DFT results

Cs3CdCl5 (space group I4/mcm, #140), neutral vacant cadmium site, 36-atom cell; HSE06 (remark: doubtful); calculated widest band gap in the vicinity of the Fermi level: 2.360 eV
wolframite-type MgMoO4 (space group P2/c); DSH; calculated widest band gap in the vicinity of the Fermi level: 5.021 eV; calculated highest occupied to lowest unoccupied eigenvalue gap: 5.021 eV [expt.: MgMoO4 (C2/m): optical gap = 4.97 eV (the energy at which the edge's Urbach tails converge, from 100 to 500 K, by optical absorption, on a single crystal)]
TlHSnF6 (space group P1, #1), antimony dopant on a tin site, 1 in 4; HSEsol; calculated widest band gap in the vicinity of the Fermi level: 2.178 eV; calculated highest occupied to lowest unoccupied eigenvalue gap: 1.888 eV; cell spin magnetic moment: 1 μ_B; max. atomic spin moment ms: 0.179 μ_B
AgIF6 (space group Fm-3m, #225); DD-r²SCANH; calculated widest band gap in the vicinity of the Fermi level: 5.183 eV; calculated highest occupied to lowest unoccupied eigenvalue gap: 5.183 eV
H4MnPO5F (space group P-1, #2), neutral vacant hydrogen site (site 4 of 4), 24-atom cell; rVV10; calculated widest band gap in the vicinity of the Fermi level: 0.665 eV; calculated highest occupied to lowest unoccupied eigenvalue gap: 0.256 eV
K3WO3F3 (space group R3, #146), sulfur dopant on an oxygen site, 1 in 9; RS-DDH; calculated widest band gap in the vicinity of the Fermi level: 6.326 eV; calculated highest occupied to lowest unoccupied eigenvalue gap: 6.326 eV [expt.: undoped K3WO3F3 (monoclinic, Cm): band gap = 4.3 eV (298 K)]
Ca2Al2O5 (space group Ima2); HSEsol; calculated widest band gap in the vicinity of the Fermi level: 5.344 eV; calculated highest occupied to lowest unoccupied eigenvalue gap: 5.344 eV
Ba2Sc2O5 (space group P4/mmm, #123), yttrium dopant on a scandium site, 1 in 8; HSE06; calculated widest band gap in the vicinity of the Fermi level: 3.056 eV; calculated highest occupied to lowest unoccupied eigenvalue gap: 3.056 eV